Calculated properties

We ran HSE06 on Ga₂CrN₃ (C2/m) and found that its formation energy is -0.31 eV atom⁻¹. When IrSn2 (Fm-3m) is calculated with HSE12, the average volume per atom is 21.1 Å³ per atom. Measurements on it find a volume of 21.22 Å³/atom (diffraction). We ran SG4 on In₂Ga (C2/m) and found that its electronic DOS in a window of about ±0.2 eV centered on the Fermi energy is 0.411 states/eV per atom. We ran HSE06 on MgIrNiGa (I-4m2) and found that its calculated band-gap energy is 0.00 eV. When delafossite PdCoO₂ (pressurized to 10 GPa) is calculated with r²SCAN+rVV10, the calculated band-gap energy is 0.00 eV. Experimentally, PdCoO2 (R-3m) at ambient pressure has a band gap of 0 eV (a metal, no gap). When LaScGa₂ (P4/mmm) (+1% strain along [001], no Poisson relaxation) is calculated with HISS, the lowest q = 0 optical phonon frequency ν_opt (minus sign if imaginary) is 84.54 cm^-1. We ran AM05 on CsCl₂ (I4/mmm) and found that its lowest q = 0 optical phonon frequency ν_opt (minus sign if imaginary) is 18.70 cm^-1, its ⟨ε_∞⟩ is 2.882, its mean long-wavelength refractive index is 1.698 and its birefringence (n_e − n_o) is 0.576. We ran PET-OMat-S (machine-learned potential) on Sn₂Cu (I4/mcm) and found that its highest Γ-point phonon frequency of the simulation cell is 140.4 cm^-1. We ran PBEsol on SrLaPt2P2 (P-3m1) and found that its K_0 is 106 GPa. When Zr₃TaC₂N₂ (R3̄m) (-1.5% isotropic strain within the (0001) plane) is calculated with PET-OMat-S (machine-learned potential) (remark: without LO-TO splitting), the ω_max(Γ) is 652 cm^-1. We ran HSE06 on PtIn (R3̄m) and found that its calculated band-gap energy is 0.00 eV. We ran evGW0@r²SCAN on AgAlSe₂ (P3m1) (+1.5% strain along [11̄00], no Poisson relaxation) and found that its calculated band-gap energy is 2.03 eV. Experiment gives unstrained AgAlSe2 (chalcopyrite, I-42d) a band gap of 2.55 eV. When CSi₂Ge₃ (Imm2) is calculated with v2-sregTM, the electronic DOS in a window of about ±0.2 eV centered on the Fermi energy is 0.033 states/eV per atom. We ran PBEsol on TaWN (P31m) and found that its c33 is 455.3 GPa, its c44 is 182.0 GPa, its VRH Poisson's ratio is 0.305, its polycrystalline longitudinal sound velocity is 5.590 km/s, its transverse elastic wave velocity in the polycrystal is 2.958 km/s and its elastic-constant Debye temperature T_D is 423.0 K. We ran PBEsol on Fe₃Ge (Fm3̄m) and found that its lowest q = 0 optical phonon frequency ν_opt (minus sign if imaginary) is 218.9 cm^-1. When LuIr (P6₃/mmc) is calculated with optB88-vdW, the formation energy is -0.80 eV atom⁻¹. In the lab, LuIr (Pm-3m) shows a formation enthalpy of -171 kJ/mol (298 K, high temperature calorimetry). When MgIn2S4 (P-42m) is calculated with r2SCAN, the average volume per atom is 25.3 Å³ per atom. As measured, MgIn2S4 (Fd-3m) has a volume of 21.80 Å³/atom (diffraction). When Rb₂Na₂MgZn₃As₄ (Fmm2) (pressurized to 1.5 GPa) is calculated with PBEsol, the lowest q = 0 optical phonon frequency ν_opt (minus sign if imaginary) is 71.77 cm^-1. We ran HSE06 on 2H-WS₂ (P6₃/mmc) and found that its calculated minimum direct energy gap is 2.240 eV. Measurements on it find a smallest direct gap of 1.97 eV (spectroscopic ellipsometry). When ZrSn₂S₃Se₃ (P3m1) is calculated with GW (G0W0@r²SCAN), the calculated minimum direct energy gap is 1.667 eV. We ran HSE06 on AgCuAl2 (I-4m2) and found that its average volume per atom is 15.2 Å³ per atom. When PbBr₃ (C2/m) is calculated with r²SCAN+rVV10 (remark: without LO-TO splitting), the ω_max(Γ) is 231 cm^-1. When ordered Mg₀.₅Zn₀.₅Te (P4̄m2) is calculated with r2SCAN, the calculated band-gap energy is 2.23 eV. When Ta₂NiAl₃ (P6₃/mmc) is calculated with mBEEF, the formation energy is -0.50 eV atom⁻¹. We ran SevenNet-0 (machine-learned potential) on Mg₃Sc₂Os (P4/mmm) and found that its lowest q = 0 optical phonon frequency ν_opt (minus sign if imaginary) is 82.08 cm^-1. We ran OFR2 on Rh10SnPb (C2/m) (+2% uniaxial strain along [100]) and found that its electronic DOS in a window of about ±0.4 eV centered on the Fermi energy is 1.240 states/eV per atom, its strain-induced change in total energy is 3.713 meV/atom and its σ_uniaxial (tensile > 0) is 4.108 GPa. We ran r2SCAN on La₂AgIn₃ (P3m1) (pressurized to 1.5 GPa) and found that its average volume per atom is 27.2 Å³ per atom. We ran PBEsol on ordered V₅In₀.₅Ga₀.₅ (C2/m) (biaxially strained by +2% in the (100) plane, cell otherwise fixed) (remark: without LO-TO splitting) and found that its ω_max(Γ) is 321 cm^-1. When PNO₂F₆ (Cmmm) (pressurized to 1.5 GPa) is calculated with rVV10, the lowest q = 0 optical phonon frequency ν_opt (minus sign if imaginary) is 13.17 cm^-1. When PdZn₃ (I4/mmm) is calculated with r2SCAN, the 300 K lattice-scattering resistivity in the basal plane is 7.825 micro-ohm cm, the c-axis ρ_e-ph at 300 K is 13.05 micro-ohm cm, the EPC constant λ is 0.349 and the electronic mean free path ℓ at 300 K is 13.51 nm. When CdSn2ZnO4 (Pm) is calculated with SCAN+rVV10, the formation energy is -1.37 eV atom⁻¹. We ran LDA on rock-salt SrO (-1.6% isotropic strain within the (001) plane) (remark: without LO-TO splitting) and found that its ω_max(Γ) is 254 cm^-1. Experiment gives unstrained SrO (Fm-3m) a highest zone-centre phonon of 224.2 cm⁻¹ (TO mode).